DFT (LDA) predicts that antiperovskite Mn3AgN (Pm-3m) has a DOS within ~0.4 eV of EF of 0.788 states/eV per atom, a spin polarization near EF of -7.38 % and a largest on-site spin moment of 3.184 μ_B. In experiments on it, the ordered moment is 3.1 μB (powder, for Mn, 4.2 K, neutron diffraction).
DFT-PBEsol gives Au substituting for Pt (site 2 of 3) in Pt3NiAl6 (P3m1) (1 in 9) a DOS within ~0.4 eV of EF of 0.209 states/eV per atom.
DFT-PBE gives antimony incorporated on the tantalum sublattice in ZrTaTe4 (P-3m1) (1 of 4 replaced) a DOS within ~0.4 eV of EF of 0.384 states/eV per atom.
DFT (r2SCAN) gives the neutral tantalum self-interstitial in Ta2Nb2C3 (R3m) (28-atom simulation cell) a DOS within ~0.4 eV of EF of 0.345 states/eV per atom.
DFT (r2SCAN) predicts that alpha-dicobalt silicide has a DOS within ~0.4 eV of EF of 0.661 states/eV per atom, a spin polarization near EF of -30.48 % and a largest on-site spin moment of 1.045 μ_B.
LAK predicts that neutral antisite niobium on the titanium sublattice (site 1 of 2) in Ti2NbMoN4 (P3m1) (32-atom simulation cell) has a DOS within ~0.4 eV of EF of 0.401 states/eV per atom, a spin polarization near EF of -10.98 %, a net spin magnetic moment per cell of 3.17 μ_B and a largest on-site spin moment of 0.404 μ_B.
optB88-vdW predicts that In substituting for Si in Ti2SiGe (C2/m) (14.3% In) has a DOS within ~0.4 eV of EF of 0.650 states/eV per atom.
DFT-PBEsol predicts that Bi substituting for Nb in Nb2CN (R-3m) (1 in 14) has a DOS within ~0.4 eV of EF of 0.325 states/eV per atom.
DFT (LDA) gives iron incorporated on the copper sublattice in theta-CuGa2 (1 of 8 replaced) a DOS within ~0.4 eV of EF of 0.306 states/eV per atom.
optB88-vdW predicts that a neutral Si vacancy (site 1 of 8) in Si4C (Cm) (30-atom cell) has a DOS within ~0.4 eV of EF of 0.182 states/eV per atom.
r2SCAN+rVV10 predicts that a neutral Ta vacancy in TaMoSSe3 (P3m1) (24-atom cell) has a DOS within ~0.4 eV of EF of 0.234 states/eV per atom.
DFT (LDA) gives neutral interstitial boron in post-perovskite calcium iridate (30-atom simulation cell) a DOS within ~0.4 eV of EF of 0.409 states/eV per atom and a largest on-site spin moment of 0.000 μ_B.
DFT (r2SCAN) gives HfFe2 (Fd-3m) a DOS within ~0.4 eV of EF of 0.462 states/eV per atom, a spin polarization near EF of -0.69 % and a largest on-site spin moment of 2.462 μ_B.
DFT (r2SCAN) gives In6GaSb (P-6m2) a DOS within ~0.4 eV of EF of 0.478 states/eV per atom.
PBE+D3(BJ) gives tantalum incorporated on the zirconium sublattice in ZrMoS4 (R3m) (1 of 4 replaced) (remark: doubtful) a DOS within ~0.4 eV of EF of 0.287 states/eV per atom.
DFT (r2SCAN) predicts that HfSeTe (P3m1) has a DOS within ~0.4 eV of EF of 0.163 states/eV per atom.
DFT (r2SCAN) predicts that a neutral antimony vacancy defect in LiSb (P4/mmm) (32-atom simulation cell) (remark: doubtful) has a DOS within ~0.4 eV of EF of 0.282 states/eV per atom.
DFT-PBEsol gives a neutral Y vacancy in CaCu5-type YCu5 (P6/mmm) (36-atom cell) a DOS within ~0.4 eV of EF of 0.489 states/eV per atom.
DFT (r2SCAN) gives 3R-Nb2CS2 a DOS within ~0.4 eV of EF of 0.275 states/eV per atom.
DFT (r2SCAN) predicts that nitrogen incorporated on the oxygen sublattice (next to 1 Nb and 2 W) in WNbO4 (Cmmm) (N doping level: 25%) has a DOS within ~0.4 eV of EF of 0.510 states/eV per atom.
AM05 predicts that tetragonal WSi2 (I4/mmm) has a DOS within ~0.4 eV of EF of 0.126 states/eV per atom.
DFT-PBEsol gives carbon incorporated on the nitrogen sublattice (next to 3 Mo and 3 Ta) in TaMo3N4 (P-6m2) (C doping level: 6.25%) a DOS within ~0.4 eV of EF of 0.334 states/eV per atom.
DFT-PBEsol gives gallium incorporated on the aluminum sublattice in B2 nickel monoaluminide (Pm-3m) (Ga doping level: 6.25%) a DOS within ~0.4 eV of EF of 0.450 states/eV per atom.
DFT-PBEsol gives Hf5TiN6 (P4/mmm) a DOS within ~0.4 eV of EF of 0.331 states/eV per atom, a modulus of rigidity (Hill average) of 174.3 GPa, an E_VRH of 435.4 GPa, a second-order elastic constant C11 of 519.7 GPa, a second-order elastic constant C12 of 253.2 GPa and a second-order elastic constant C13 of 108.7 GPa.
DFT-PBEsol predicts that a neutral Pt vacancy in RhPt (R-3m) (32-atom cell) has a DOS within ~0.4 eV of EF of 1.521 states/eV per atom.
DFT-PBE predicts that ScRu3C (Pm-3m) (remark: doubtful) has a DOS within ~0.4 eV of EF of 0.693 states/eV per atom.
DFT (r2SCAN) predicts that a neutral nitrogen vacancy defect (next to 3 Nb and 3 Ta) in HfTa2Nb3N6 (Pm) (24-atom simulation cell) has a DOS within ~0.4 eV of EF of 0.287 states/eV per atom.
WC gives V6As5P (P-62m) a DOS within ~0.4 eV of EF of 0.715 states/eV per atom.
DFT-PBE predicts that Co3Fe2NiP4 (Pmm2) has a DOS within ~0.4 eV of EF of 0.593 states/eV per atom, a spin polarization near EF of -42.79 % and a largest on-site spin moment of 1.105 μ_B.
DFT (r2SCAN) predicts that neutral interstitial oxygen in ZrNbCN (P4/mmm) (32-atom simulation cell) has a DOS within ~0.4 eV of EF of 0.341 states/eV per atom.
DFT-PBEsol gives As substituting for O (site 1 of 4) in Sr3CuFe2O6 (Pmmm) (16.7% As) a DOS within ~0.4 eV of EF of 0.515 states/eV per atom, a spin polarization near EF of -47.09 %, a net spin magnetic moment per cell of 5.453 μ_B and a largest on-site spin moment of 2.699 μ_B.
WC predicts that a neutral Mo vacancy in C15 ZrMo2 (Fd-3m) (24-atom cell) has a DOS within ~0.4 eV of EF of 0.883 states/eV per atom.